HSE06 run on Ti2MoGa (P4/mmm, #123) finished: density of states within about 0.2 eV of the Fermi level = 0.428 states/eV per atom, mean Fermi velocity = 4.787 10⁵ m/s
HSE06 run on VAu (Pmma, #51), fixed VPt cell finished: density of states within about 0.2 eV of the Fermi level = 0.619 states/eV per atom, mean Fermi velocity = 3.692 10⁵ m/s
AM05 run on MnCo2Pd (P4mm, #99) finished: density of states within about 0.2 eV of the Fermi level = 0.786 states/eV per atom, mean Fermi velocity = 2.954 10⁵ m/s, spin polarisation near the Fermi level = -38.83 %, largest spin moment on one atom = 3.376 μB
WC run on ZrTiV2Si2 (P4mm, #99), fixed ZrTiTa2Si2 cell finished: density of states within about 0.2 eV of the Fermi level = 0.622 states/eV per atom
r2SCAN run on BaCu2Ni (R3m, #160) finished: density of states within about 0.2 eV of the Fermi level = 0.547 states/eV per atom, mean Fermi velocity = 4.948 10⁵ m/s, Drude plasma energy (mean over directions) = 4.720 eV, Drude plasma energy (in the basal plane) = 5.428 eV, Drude plasma energy (along c) = 2.808 eV, resistivity times mean free path, ρλ (mean over directions) = 13.11 10⁻¹⁶ Ω m²
r2SCAN+SOC run on SrCaAu2Ga2 (P-3m1, #164) finished: density of states within about 0.2 eV of the Fermi level = 0.498 states/eV per atom
optB86b-vdW run on CoNi (R-3m, #166) finished: density of states within about 0.2 eV of the Fermi level = 1.118 states/eV per atom, mean Fermi velocity = 3.337 10⁵ m/s, spin polarisation near the Fermi level = -72.11 %, largest spin moment on one atom = 1.618 μB; vs experiment: CoNi (alloy, Fm-3m): ordered moment 1.8 μB (for Co, neutron diffuse scattering)
r2SCAN+D3(BJ) run on AsSbOS2 (P4/nmm) finished: density of states within about 0.2 eV of the Fermi level = 0.040 states/eV per atom
HSE06 run on PdPt2Bi2 (R-3m, #166), biaxially strained by +1% in the (0001) plane finished: density of states within about 0.2 eV of the Fermi level = 0.340 states/eV per atom, energy relative to the unstrained cell = 2.208 meV/atom, mean in-plane stress, positive in tension = 1.667 GPa
LDA run on AgAuIn4 (P4/mmm, #123) finished: density of states within about 0.2 eV of the Fermi level = 0.377 states/eV per atom
PBEsol run on Ca2NiN2 (C2/m, #12) finished: density of states within about 0.2 eV of the Fermi level = 0.403 states/eV per atom
AM05 run on TiNiAs (P63/mmc, #194), fixed HfNiAs cell finished: density of states within about 0.2 eV of the Fermi level = 0.852 states/eV per atom, largest spin moment on one atom = 0.000 μB
r2SCAN run on Nb4CN (Cmmm, #65) finished: density of states within about 0.2 eV of the Fermi level = 0.626 states/eV per atom
r2SCAN run on LaCu2Zn2 (I4/mmm, #139), biaxially strained by +3% in the (110) plane finished: density of states within about 0.2 eV of the Fermi level = 0.581 states/eV per atom, energy relative to the unstrained cell = 2.967 meV/atom, mean in-plane stress, positive in tension = 1.261 GPa
PBEsol run on TaAs (Immm) finished: density of states within about 0.2 eV of the Fermi level = 0.529 states/eV per atom, mean Fermi velocity = 4.935 10⁵ m/s, Drude plasma energy (mean over directions) = 4.773 eV, resistivity times mean free path, ρλ (mean over directions) = 12.11 10⁻¹⁶ Ω m²
HISS run on ScNb2Zn (P4/mmm, #123) finished: density of states within about 0.2 eV of the Fermi level = 0.736 states/eV per atom
PBEsol run on Cd2ScGe (P4/mmm, #123), fixed Mg2ScGe cell finished: density of states within about 0.2 eV of the Fermi level = 0.350 states/eV per atom, Drude plasma energy (mean over directions) = 5.544 eV, Drude plasma energy (in the basal plane) = 5.770 eV, Drude plasma energy (along c) = 5.063 eV, resistivity times mean free path, ρλ (mean over directions) = 13.88 10⁻¹⁶ Ω m², resistivity times mean free path, ρλ (in the basal plane) = 12.95 10⁻¹⁶ Ω m²
LDA run on TiCoPtGa (I-4m2, #119), pressurized to 8 GPa finished: density of states within about 0.2 eV of the Fermi level = 0.415 states/eV per atom, mean Fermi velocity = 2.295 10⁵ m/s
vdW-DF-C09 run on PdNi2Ge4 (R-3m, #166), +4.5% biaxial strain in (0001), no Poisson relaxation finished: density of states within about 0.2 eV of the Fermi level = 0.393 states/eV per atom
vdW-DF3-opt2 run on Si7C (Cm, #8) finished: density of states within about 0.2 eV of the Fermi level = 0.097 states/eV per atom
r2SCAN run on CaAl2Ga4 (I4/mmm, #139), fixed CaMg2Ga4 cell finished: density of states within about 0.2 eV of the Fermi level = 0.422 states/eV per atom
PBEsol run on CaNiC (P42/mmc, #131), fixed CaNiN cell finished: density of states within about 0.2 eV of the Fermi level = 0.406 states/eV per atom, largest spin moment on one atom = 0.000 μB
HSEsol run on YPdSi2 (R-3m, #166) finished: density of states within about 0.2 eV of the Fermi level = 0.277 states/eV per atom, mean Fermi velocity = 7.357 10⁵ m/s
PBEsol run on VRhZn (P4/nmm, #129), -3% biaxial strain in (001), no Poisson relaxation (remark: doubtful: the average over energy may be far from the value at the Fermi level itself, and can even change the other way) finished: density of states within about 0.2 eV of the Fermi level = 0.583 states/eV per atom
LDA (VWN) run on Nb2Mo4IrAl (Pm) finished: density of states within about 0.2 eV of the Fermi level = 1.157 states/eV per atom
r2SCAN+D3(BJ) run on ZrTi3Si4 (Cm, #8), uniaxially strained by -2% along [100] finished: density of states within about 0.2 eV of the Fermi level = 0.369 states/eV per atom, energy relative to the unstrained cell = 3.517 meV/atom, uniaxial stress, positive in tension = -3.579 GPa
HSE06 run on Zr2Nb2VN5 (P3m1), on the lattice of Ta2Nb2VN5 finished: density of states within about 0.2 eV of the Fermi level = 0.262 states/eV per atom
r2SCAN run on La2Pt4ZnAg3 (C222), -2% biaxial strain in the (100) plane finished: density of states within about 0.2 eV of the Fermi level = 0.358 states/eV per atom, energy relative to the unstrained cell = 8.897 meV/atom, mean in-plane stress, positive in tension = -3.366 GPa
r2SCAN run on Sr2CuAg (P4/mmm) finished: density of states within about 0.2 eV of the Fermi level = 0.748 states/eV per atom, mean Fermi velocity = 5.046 10⁵ m/s, Drude plasma energy (mean over directions) = 5.429 eV, Drude plasma energy (in the basal plane) = 5.394 eV, Drude plasma energy (along c) = 5.499 eV, resistivity times mean free path, ρλ (mean over directions) = 11.56 10⁻¹⁶ Ω m²
r2SCAN+SOC run on Cu3AuAl4 (P4/mmm, #123), fixed Rh3AuAl4 cell finished: density of states within about 0.2 eV of the Fermi level = 0.249 states/eV per atom
MS2 run on Sn2GePb2 (R-3m, #166) finished: density of states within about 0.2 eV of the Fermi level = 0.194 states/eV per atom
PBEsol run on TaPd6Al (P4/mmm, #123) finished: density of states within about 0.2 eV of the Fermi level = 0.127 states/eV per atom, shear modulus (Hill average) = 100.1 GPa, Young's modulus (Hill average) = 259.5 GPa, elastic constant C11 = 314.5 GPa, elastic constant C12 = 163.1 GPa, elastic constant C13 = 161.7 GPa